[GAM] In in No. 194, started as P63/mmc: theoretical VBM–CBM gap = 0.00 eV; vs experiment: In (I4/mmm): band gap = 0 eV (a metal, no gap)
[HSE06+D3(BJ)] Al2NP in No. 160, -2.4% biaxial strain in the (0001) plane (remark: doubtful: the cell isn't fully relaxed): theoretical VBM–CBM gap = 0.00 eV
[evGW@r2SCAN] Ca2Pb3SnTe6 in No. 5: theoretical VBM–CBM gap = 1.25 eV
[HSE06] O6Se2Sn in No. 14, +2.4% biaxial strain in the (100) plane: theoretical VBM–CBM gap = 4.88 eV
[HSE06] O2RbSc in No. 194, at 1.5 GPa: theoretical VBM–CBM gap = 5.10 eV
[optB88-vdW] ordered PtSe1.5S0.5 in No. 10: theoretical VBM–CBM gap = 0.00 eV
[r2SCAN0] ordered La3CuSi0.5Ge0.5Se7 in No. 143, -2.4% uniaxial strain along [1-100]: theoretical VBM–CBM gap = 3.30 eV
[r2SCAN] CSi6Sn3 in No. 44, +3% biaxial strain in the (001) plane: theoretical VBM–CBM gap = 0.00 eV
[revM06] MgSiSr in No. 62 (remark: doubtful): theoretical VBM–CBM gap = 1.44 eV
[r2SCAN] Ga2STe2 in No. 44: theoretical VBM–CBM gap = 1.85 eV
[rev-vdW-DF2] Se2Te in No. 166, +1.5% uniaxial strain along [1-100]: theoretical VBM–CBM gap = 0.00 eV
[rVV10] At2HLu in No. 194, at 2 GPa: theoretical VBM–CBM gap = 2.21 eV
[PBEsol] AuNiPt8 in No. 83: theoretical VBM–CBM gap = 0.00 eV
[PBEsol+DMFT] NbSiW in No. 69, on the lattice of HfWSi: theoretical VBM–CBM gap = 0.00 eV
[HSE06] CuTi3 in No. 223, on the lattice of Ti3Au: theoretical VBM–CBM gap = 0.00 eV
[HSE06] CaO6P2 in No. 12: theoretical VBM–CBM gap = 7.22 eV
[HSE06] CuMg4Pt in No. 97: theoretical VBM–CBM gap = 0.00 eV
[vdW-DF3-opt1] N in No. 71, at 3 GPa: theoretical VBM–CBM gap = 6.16 eV; vs experiment: N2 (Pa-3): optical gap = 8.5 eV (film, 6 K, VUV absorption)
[HSE06] Pt2Ta5 in No. 139: theoretical VBM–CBM gap = 0.00 eV
[LDA] K3Rb3S2Se3Te in No. 146, +0.75% uniaxial strain along [1-100]: theoretical VBM–CBM gap = 0.60 eV
[DD-RSH-CAM+SOC] SSnTe in No. 24: theoretical VBM–CBM gap = 2.26 eV
[revPBE0] MgGa2Se4 in P-42m: theoretical VBM–CBM gap = 2.99 eV; vs experiment: MgGa2Se4 (defect chalcopyrite-like, tetragonal, I-4): band gap = 2.96 eV (powder, 300 K, UV-Vis-NIR diffuse reflectance)
[PBEsol] CuMg2Sr in No. 160, on the lattice of SrMg2Pt: theoretical VBM–CBM gap = 0.00 eV
[HSE06] HfLuZr2 in No. 65: theoretical VBM–CBM gap = 0.00 eV